Simulation summary

CsPt2Ga (R-3m); PBE; V/N 28.9 Å3/atom
LaTeCl (Pnma, orthorhombic); r2SCAN+rVV10; V/N 28.2 Å3/atom
Be(OH)$_2$ (P$\bar{4}$m2, tetragonal); r2SCAN+rVV10; V/N 6.6 Å3/atom; vs expt.: Be(OH)2 (P212121): volume 7.38 Å³/atom (diffraction)
BaIn (Pm$\bar{3}$m, cubic); r²SCAN; V/N 38.8 Å3/atom
Ca$_2$AgSi (C2/m, monoclinic); r²SCAN; V/N 25.6 Å3/atom
MgBe$_2$N$_2$ (P$\bar{3}$m1, trigonal); r2SCAN+rVV10; V/N 7.5 Å3/atom; vs expt.: volume 7.70 Å³/atom (diffraction)
Cs$_2$PtH$_6$ (Fm$\bar{3}$m, cubic); r²SCAN; V/N 20.1 Å3/atom
SrPdP (P2$_1$/c, monoclinic); r²SCAN; V/N 23.3 Å3/atom
HfTiN2 (I41/amd); r²SCAN; V/N 10.7 Å3/atom
michenerite (BiPdTe); r²SCAN; V/N 25.3 Å3/atom
Ba2Sr2Cu13 (R-3m); PBE; V/N 22.4 Å3/atom
Zr$_2$AlGe (Amm2, orthorhombic); r²SCAN; V/N 19.2 Å3/atom
Ca$_{11}$Te$_9$Cl$_4$ (R$\bar{3}$m, rhombohedral); r2SCAN+rVV10; V/N 30.2 Å3/atom
Cs$_2$PdBr$_4$F$_2$ (I4/mmm, tetragonal); r2SCAN+rVV10; V/N 30.0 Å3/atom
defect chalcopyrite HgAl$_2$S$_4$; r²SCAN; V/N 22.8 Å3/atom; vs expt.: volume 22.07 Å³/atom (diffraction)
LiMg$_2$TcH$_6$ (R$\bar{3}$, rhombohedral); r²SCAN; V/N 8.1 Å3/atom
Ag$_2$PdCl$_4$ (Cmce, orthorhombic); r2SCAN+rVV10; V/N 22.8 Å3/atom; vs expt.: volume 23.43 Å³/atom (diffraction)
TbNiBN (P4/nmm); r²SCAN; V/N 11.4 Å3/atom
CaSmSi$_2$ (Pmmn, orthorhombic); r²SCAN; V/N 23.4 Å3/atom
Ba3MgNb2O9 (P-3m1); r²SCAN; V/N 13.7 Å3/atom; vs expt.: volume 13.64 Å³/atom (diffraction)
PbCdSnF$_6$ (Cmcm, orthorhombic); r2SCAN+rVV10; V/N 16.1 Å3/atom
Na$_3$Sc$_2$O$_4$F (R$\bar{3}$m, rhombohedral); r²SCAN; V/N 11.7 Å3/atom
Lu$_2$AsTe (R$\bar{3}$m, rhombohedral); PBE; V/N 25.4 Å3/atom
CaGdPd (P-62m); PBE; V/N 27.1 Å3/atom
Heusler Co2ZrSn (Fm-3m); r²SCAN; V/N 15.3 Å3/atom; vs expt.: volume 15.13 Å³/atom (diffraction)
Au$_3$O (P6$_3$/m, hexagonal); r²SCAN; V/N 15.9 Å3/atom
LiFeSnO4 (Imma); r2SCAN+U; V/N 11.5 Å3/atom
Re2PI3 (P21); r2SCAN+rVV10; V/N 32.7 Å3/atom
WTeSe (C2/m, monoclinic); optB86b-vdW; V/N 23.8 Å3/atom
Ce$_4$H(NH$_2$)$_3$N$_4$ (Cm, monoclinic); PBEsol; V/N 10.7 Å3/atom
Be (P6$_3$/mmc, hexagonal); r²SCAN; V/N 7.9 Å3/atom; vs expt.: volume 8.11 Å³/atom (diffraction)
BaZnBr4 (Pbcn); r2SCAN+rVV10; V/N 32.6 Å3/atom